Computed values

Within DFT-PBEsol, monoclinic ZrGeSi$_{2}$O$_{8}$ [C2] ((100) in-plane biaxial strain of -3%) is found to have a volume of 15.8 Å³ per atom.
Within DFT (r2SCAN), orthorhombic intermetallic Fe$_{2}$CoNi [Amm2] (remark: doubtful: it relaxed to a cell whose proportions differ from the given one's by over 8%) is found to have a net magnetic moment μ of 2.14 μ_B/atom.
Within RPBE, orthorhombic ZnS$_{2}$O$_{5}$ [Pbcn] (remark: doubtful: it includes the strain energy of another functional's geometry) is found to have a formation energy from the elements of -0.83 eV/atom.
Within DFT-PBEsol, Sn3SiC2 [P3m1] (on the lattice of Ge3SiC2) is found to have a computed band-gap energy of 0.00 eV.
Within PBE+D3(BJ), trigonal TaAsF [P3m1] is found to have a volume of 16.1 Å³ per atom.
cubic Fe$_{5}$ZnO$_{8}$ (iron zinc oxide) [F-43m] was studied in SevenNet-l3i5 (machine-learned potential), where its volume equals 11.3 Å³ per atom.
delta-AuSn (biaxially strained by +3% in the (10-10) plane, cell otherwise fixed) was studied in DFT (r2SCAN), where its mean nearest-neighbour (NN) spacing equals 2.906 Å, its shortest bond length from Sn to its first coordination sphere equals 2.929 Å and its distance from Sn to its farthest first-shell neighbor equals 2.937 Å.
A free-standing 2D crystal of HfZrSe$_{4}$ (hafnium zirconium selenide) (+3% in-plane biaxial strain) was studied in rSCAN, where its directional harmonic mean hole mass ⟨1/m$_{h}$*⟩⁻¹ equals 0.204 mₑ.
trigonal CdHgSeTe [P3m1] was studied in DFT-PBE, where its volume equals 33.4 Å³ per atom.
Within PW91, TlGaAlSb3 [Imm2] (on the lattice of InGaAlSb3) is found to have a computed band-gap energy of 0.00 eV.
Within rev-vdW-DF2, Ge (germanium) is found to have a hardness (Vickers, empirical estimate) of 6.276 GPa, a longitudinal wave speed c$_{L}$ in a polycrystal of 4.740 km s⁻¹, a v$_{t}$ (polycrystal) of 2.885 km s⁻¹ and a θ$_{D}$ from elastic constants of 328.2 K. Experiment gives Ge (Fd-3m) a microindentation hardness of 7.8 GPa, a longitudinal speed of sound of 5.41 km/s, a transverse speed of sound of 3.2 km/s (cubic) and a Debye temperature of 374 K (pure).
trigonal InBAsSb [P3m1] was studied in PW91 (remark: without LO-TO splitting), where its highest phonon wavenumber at q = 0 (without LO–TO splitting) equals 564 cm⁻¹.
Within DFT-PBEsol, hexagonal LaPrZn$_{6}$Si$_{4}$ (lanthanum praseodymium zinc silicide) [P6/mmm] is found to have a net magnetic moment μ of 0.19 μ_B/atom.
Within DFT-PBEsol, cubic In$_{2}$SiF$_{6}$ [Fm-3m] (remark: without LO-TO splitting) is found to have a highest phonon wavenumber at q = 0 (without LO–TO splitting) of 694 cm⁻¹.
Within DFT (LDA), BGa2N4Y [#8] is found to have a directional harmonic mean hole mass ⟨1/m$_{h}$*⟩⁻¹ of 1.402 mₑ.
Within DFT (r2SCAN), ilmenite-type silver bismuthate (under uniaxial strain of +3.6% in the [0001] direction) is found to have a lattice parameter a of 5.636 Å, a unit-cell parameter c of 16.36 Å, a mass per unit volume of 8.076 g/cm^3, a mean nearest-neighbour (NN) spacing of 2.167 Å, a shortest bond length from O to its first coordination sphere of 2.118 Å and a distance from O to its farthest first-shell neighbor of 2.362 Å. Experimentally, unstrained AgBiO3 (R-3) has a = 5.641, c = 16.118 Å (neutron powder diffraction). Experimentally, unstrained AgBiO3 (ilmenite-type, R-3) has a density of 8.18 g/cm³ (296 K, from unit cell, neutron powder diffraction).
tetragonal SrAg$_{2}$Si$_{2}$ (strontium silver silicide) [I4/mmm] was studied in DFT-PBEsol, where its mass per unit volume equals 6.105 g/cm^3, its mean nearest-neighbour (NN) spacing equals 2.631 Å, its lattice parameter a equals 4.342 Å, its unit-cell parameter c equals 10.38 Å and its mean distance between the strontium site and the 16 closest atoms equals 3.334 Å. Experimentally, SrAg2Si2 (I4/mmm) has a density of 5.94 g/cm³ (ThCr2Si2 type, X-ray density, X-ray diffraction) and a = 4.383, c = 10.464 Å (X-ray powder diffraction).
tetragonal Ba$_{3}$Fe$_{2}$O$_{5}$S [P4/mmm] was studied in r2SCAN+rVV10, where its net magnetic moment μ equals 0.84 μ_B/atom.
Within HSE06@PBE, monoclinic SnSiO$_{4}$ [Cc] (under uniaxial strain of +1.2% in the [010] direction) is found to have a computed band-gap energy of 4.88 eV.
hexagonal CrNiAs (chromium nickel arsenide) [P-62m] (+1.5% uniaxial deformation along [11-20], cell otherwise fixed) was studied in DFT (LDA), where its average DOS within approximately ±0.2 eV of the Fermi level equals 0.964 states/eV per atom, its DOS spin polarization near E$_{F}$ equals -15.23 %, its largest single-site spin moment (m$_{max}$) equals 1.339 μB, its elastic strain energy equals 2.488 meV atom⁻¹ and its axial stress under uniaxial loading (tensile positive) equals 4.328 GPa. Experiment gives unstrained CrNiAs (P-62m) an ordered moment of 1.25 μB (powder, for Cr, neutron diffraction).
trigonal TaBGe$_{2}$ [P3m1] was studied in DFT-PBEsol, where its wavenumber of the lowest-lying optical phonon at the Brillouin zone centre (negative if imaginary) equals 115.0 cm⁻¹.
monoclinic In$_{8}$P$_{7}$As [Cm] ((010) in-plane biaxial strain of -2%) was studied in DFT (r2SCAN), where its lattice parameter a equals 14.23 Å, its length of lattice vector b equals 8.510 Å, its unit-cell parameter c equals 7.116 Å, its mass per unit volume equals 4.946 g/cm^3, its mean nearest-neighbour (NN) spacing equals 2.531 Å and its shortest bond length from P to its first coordination sphere equals 2.523 Å.
Within rev-vdW-DF2, monoclinic WMo$_{3}$O$_{12}$ (tungsten molybdenum oxide) [Pm] ((001) in-plane biaxial strain of -0.75%) is found to have a volume of 12.7 Å³ per atom.
trigonal MgCdS$_{2}$ (magnesium cadmium sulfide) [P3m1] was studied in r2SCAN0, where its computed direct band gap equals 4.071 eV.